Calculated properties

* HfSnSi2O8 in I-4m2, #119: r2SCAN lattice constant a 6.538 Å, lattice parameter c 6.006 Å, density ρ 6.226 g/cm³, average nearest-neighbor distance 1.705 Å
* Hf3N4 (trihafnium tetranitride) in Fd-3m, #227: r2SCAN lattice constant a 9.042 Å, density ρ 10.63 g/cm³, average nearest-neighbor distance 2.111 Å [experiment: Hf3N4 (cubic (c-Hf3N4), I-43d): density = 13.06 g/cm³]
* K2Li2ThO4 in C2/m, -1.5% biaxial strain in the (001) plane: PBEsol lattice constant a 12.04 Å, cell parameter along the b axis 3.563 Å, lattice parameter c 8.714 Å, density ρ 4.624 g/cm³, average nearest-neighbor distance 2.173 Å, minimum first-shell distance around Li 1.919 Å
* BaSrPI in R3m: r2SCAN lattice constant a 4.638 Å, lattice parameter c 24.29 Å, density ρ 4.214 g/cm³, average nearest-neighbor distance 3.214 Å, avg. distance from I to its 6 NNs 3.635 Å
* CaRh2GaSi in I4mm, #107: r2SCAN lattice constant a 4.150 Å, lattice parameter c 10.08 Å, density ρ 6.573 g/cm³, average nearest-neighbor distance 2.538 Å, minimum first-shell distance around Rh 2.342 Å, d_max from Rh to its first coordination shell 2.474 Å
* ε-indium(II) selenide: HSE06+D3 lattice constant a 4.028 Å, lattice parameter c 17.11 Å, density ρ 5.352 g/cm³, average nearest-neighbor distance 2.640 Å, minimum first-shell distance around Se 2.639 Å, d_max from Se to its first coordination shell 2.640 Å [experiment: a = 4.005, c = 16.64 Å (X-ray diffraction); InSe (phase not stated): density = 5.55 g/cm³]
* chalcopyrite MgSiAs2 in I-42d: r2SCAN lattice constant a 5.912 Å, lattice parameter c 10.70 Å, density ρ 3.592 g/cm³, average nearest-neighbor distance 2.424 Å, avg. distance from Si to its 4 NNs 2.360 Å [experiment: a = 5.908, c = 10.6 Å]
* SnGe in P3m1, #156, under an applied pressure of 1.5 GPa: r2SCAN lattice constant a 4.296 Å, lattice parameter c 10.62 Å, density ρ 5.618 g/cm³, average nearest-neighbor distance 2.608 Å, minimum first-shell distance around Sn 2.617 Å, d_max from Sn to its first coordination shell 2.731 Å
* LaScIn2O6 in R-3, #148, +0.8% [11-20] uniaxial strain: r2SCAN lattice constant a 5.529 Å, lattice parameter c 17.13 Å, density ρ 5.568 g/cm³, average nearest-neighbor distance 2.152 Å, minimum first-shell distance around In 2.114 Å, d_max from In to its first coordination shell 2.313 Å
* AuInTe2 in P1, +0.8% biaxial strain in the (001) plane: r2SCAN lattice constant a 4.736 Å, cell parameter along the b axis 7.492 Å, lattice parameter c 7.553 Å, density ρ 7.153 g/cm³, average nearest-neighbor distance 2.692 Å, minimum first-shell distance around In 2.826 Å
* AlB4N5 in I-4m2, #119, (001) plane strained biaxially by -2.25%: r2SCAN lattice constant a 2.585 Å, lattice parameter c 19.35 Å, density ρ 3.602 g/cm³, average nearest-neighbor distance 1.594 Å, minimum first-shell distance around Al 1.799 Å, d_max from Al to its first coordination shell 1.799 Å
* Fr2AgBiBr2Cl4 in I4/mmm, #139: r2SCAN lattice constant a 7.718 Å, lattice parameter c 11.30 Å, density ρ 5.253 g/cm³, average nearest-neighbor distance 2.962 Å
* Ta5NbC2N4 in Amm2: r2SCAN lattice constant a 5.850 Å, cell parameter along the b axis 9.048 Å, lattice parameter c 5.274 Å, density ρ 12.82 g/cm³, average nearest-neighbor distance 2.088 Å
* ZnGa4P4S in R3m, #160, (11-20) plane strained biaxially by +0.5%: r2SCAN lattice constant a 3.860 Å, lattice parameter c 47.42 Å, density ρ 4.089 g/cm³, average nearest-neighbor distance 2.342 Å, minimum first-shell distance around S 2.322 Å, d_max from S to its first coordination shell 2.399 Å
* Pt3TeS2Se3 in P3m1, #156: r2SCAN+D3(BJ) lattice constant a 3.714 Å, lattice parameter c 15.75 Å, density ρ 8.950 g/cm³, average nearest-neighbor distance 2.500 Å
* SrCaAgSb in F-43m, #216: HSE06 lattice constant a 7.779 Å, density ρ 5.042 g/cm³, average nearest-neighbor distance 3.368 Å